First-principles data

r2SCAN predicts that NiAs-type iron monoantimonide has an average volume per atom of 18 Å³/atom.

r2SCAN gives CsNd2CuSe4 (Cmcm) an average volume per atom of 29 Å³/atom.

r2SCAN gives La$_{3}$Pd$_{2}$Cu$_{3}$ (No. 189) an average volume per atom of 22 Å³/atom.

r2SCAN predicts that Sc$_{2}$GeTe (No. 160) (spin-unpolarized) has an average volume per atom of 24 Å³/atom.

r²SCAN+rVV10 gives potassium hexabromohafnate (No. 225) an average volume per atom of 32 Å³/atom.

r2SCAN predicts that NbSi (No. 62) has an average volume per atom of 15 Å³/atom.

r²SCAN+rVV10 predicts that Hg$_{3}$CdSe$_{4}$ (No. 31) has an average volume per atom of 29 Å³/atom.

r2SCAN predicts that Fe7Co24Ge (Pm-3m) has an average volume per atom of 11 Å³/atom.

r²SCAN+rVV10 gives ReZn$_{15}$Sn$_{16}$Sb$_{16}$P$_{16}$ (No. 1) an average volume per atom of 26 Å³/atom.

r2SCAN gives In$_{3}$Ga$_{5}$O$_{12}$ (No. 8) an average volume per atom of 12 Å³/atom.

r2SCAN gives Sr$_{5}$Al$_{9}$ (No. 166) an average volume per atom of 25 Å³/atom. Experimentally, it has a volume of 25.47 Å³/atom (diffraction).

r2SCAN gives Mg2CoGa3 (Cmcm) an average volume per atom of 16 Å³/atom.

r2SCAN gives zirconium monophosphide (No. 225) (spin-unpolarized) an average volume per atom of 19 Å³/atom. Experimentally, ZrP (Fm-3m) has a volume of 18.30 Å³/atom (diffraction).

r²SCAN+rVV10 predicts that Ho$_{3}$Te$_{2}$Se$_{2}$ (No. 12) has an average volume per atom of 28 Å³/atom.

r²SCAN+U predicts that Li$_{2}$CeMnO$_{4}$ (No. 119) has an average volume per atom of 11 Å³/atom.

r²SCAN+rVV10 predicts that Ca3Pd4Bi8 (Pbam) has an average volume per atom of 26 Å³/atom. When Ca3Pd4Bi8 (Pbam) is measured, the volume is 25.50 Å³/atom (diffraction).

r2SCAN gives Sc$_{2}$NiGa$_{3}$ (No. 8) an average volume per atom of 17 Å³/atom.

r²SCAN+rVV10 predicts that Ti4VSiSb2 (I4/mcm) has an average volume per atom of 17 Å³/atom.

r2SCAN predicts that Pt$_{3}$Te$_{2}$ (No. 63) has an average volume per atom of 20 Å³/atom.

r2SCAN predicts that Hf$_{2}$Co$_{3}$Ni$_{4}$ (No. 5) has an average volume per atom of 13 Å³/atom.

r2SCAN gives Ni4GeAs (Pnma) an average volume per atom of 12 Å³/atom.

r2SCAN predicts that Na$_{4}$MgSi$_{2}$Se$_{6}$ (No. 5) has an average volume per atom of 24 Å³/atom.

r2SCAN predicts that NdIr$_{2}$Al$_{2}$ (No. 129) has an average volume per atom of 18 Å³/atom.

r²SCAN+rVV10 predicts that HgCdTe$_{2}$ (No. 122) has an average volume per atom of 35 Å³/atom.